Computed values

K2LiFe3Se4 (C2/c); DFT (r2SCAN); volumetric mass density: 4.23 g cm⁻³; signed distance to the hull of all other phases (positive above): 43 meV per atom; energy of cohesion: 3.61 eV per atom
YbSbO₄ (Cmmm); DFT (PBEsol); non-f band gap (PBEsol, valence from the Hubbard-I limit): 1.4 eV
Fe₂O₃ (Cmc2₁); DFT (PBE); volumetric mass density: 3.34 g cm⁻³; signed distance to the hull of all other phases (positive above): -27 meV per atom; energy of cohesion: 5.12 eV per atom [experiment: Fe2O3 (R-3c): cohesive energy 4.98 eV per atom; Fe2O3 (haematite, R-3c): density 5.3 g/cm³ (specific gravity)]
LiV4O5 (Immm); DFT (r2SCAN); largest local moment: 1.88 Bohr magnetons; saturation magnetic polarisation J_s: 0.00 T; absolute DOS spin polarization at E_F: 0.0 %; energetic preference for ferromagnetism over the lowest-lying alternative ordering: -320.2 meV per magnetic atom
Mn₃Ni₃SbAs₂ (Imm2); DFT (r2SCAN); largest local moment: 3.76 Bohr magnetons; saturation magnetic polarisation J_s: 1.01 T; absolute DOS spin polarization at E_F: 71 %; energetic preference for ferromagnetism over the lowest-lying alternative ordering: 174 meV per magnetic atom
ZrIrGa (P6̄2m); DFT (PBE); incompressibility: 163 GPa
Rb₂NiAs₂ (Cmcm); DFT (r2SCAN); net spin moment: 0.00 μB per atom
LiMgBe₂H₇ (C2); DFT (r2SCAN); volumetric mass density: 1.00 g cm⁻³; signed distance to the hull of all other phases (positive above): 8 meV per atom; energy of cohesion: 2.69 eV per atom
Pb2CrWO6 (I4mm); r2SCAN+U; largest local moment: 2.36 Bohr magnetons; saturation magnetic polarisation J_s: 0.00 T; energetic preference for ferromagnetism over the lowest-lying alternative ordering: -61.8 meV per magnetic atom
V₄C₂N (P4₁22), compare: mixture; RPBE against the same mixture; RPBE reaction energy for formation from the competing phases: 31 meV per atom
LiBO (Imma); DFT (PBE); incompressibility: 147 GPa
Ba₂CdS₃ (Cmc2₁); r2SCAN+rVV10; volumetric mass density: 4.75 g cm⁻³; energy of cohesion: 4.37 eV per atom
AlB2-type ZrB₂; DFT (PBE); average volume per atom: 10.3 Å3/atom [experiment: volume 10.18 Å³/atom (diffraction)]
HoGa₃ (R3̄m); DFT (r2SCAN); average volume per atom: 18.7 Å3/atom [experiment: HoGa3 (Pm-3m): volume 18.87 Å³/atom (diffraction)]
SrFeScO4 (Pmn21); r2SCAN+U+rVV10; net spin moment: 0.00 μB per atom
CoTi₄S₈ (C2/m); DFT (r2SCAN); volumetric mass density: 3.67 g cm⁻³; signed distance to the hull of all other phases (positive above): -5 meV per atom; energy of cohesion: 5.05 eV per atom; electronic density of states at the Fermi level N(E_F): 0.30 per eV per atom
TiTaAlC (P6₃mc); DFT (PBE); net spin moment: 0.00 μB per atom
CuCoF6 (C2/m); r2SCAN+U; volumetric mass density: 4.05 g cm⁻³; signed distance to the hull of all other phases (positive above): 13 meV per atom
GdMgCu (P-62m); DFT (r2SCAN); net spin moment: 2.67 μB per atom [experiment: saturation moment per atom 2.433 μB (powder, 3 K, vibrating-sample magnetometry at 80 kOe)]
KY₂CuSe₄ (Cmcm); DFT (r2SCAN); net spin moment: 0.00 μB per atom
Sc₄C₃ (I4̄3d); hybrid DFT (HSE06); calculated direct band gap: 1.01 eV
Ba₂Zn₃Sn (P6/mmm); DFT (r2SCAN); volumetric mass density: 5.38 g cm⁻³; energy of cohesion: 2.34 eV per atom; electronic density of states at the Fermi level N(E_F): 0.72 per eV per atom
honeycomb Li₂IrO₃; DFT (PBE); ΔH_f: -1.40 eV per atom
KPF₆ (R3̄); hybrid DFT (HSE06); calculated energy gap: 10.08 eV